DFT results

[GGA-PBEsol] LiMgLaPd2 in No. 119, uniaxial [100] strain of +1.6%: cell volume per atom = 20 Å^3/atom
[vdW-DF3-opt1] gray As in R-3m: cell volume per atom = 21 Å^3/atom [measured: volume = 21.30 Å³/atom (4 K, diffraction)]
[GGA-PBEsol] Sr2ZnO3 in No. 62 (remark: without LO-TO splitting): ω_max(Γ) = 519 1/cm
[HSE] BaSrPdAg in No. 38, biaxial ε_∥ = +2%, (001) plane: computed band gap E_g = 0.0 eV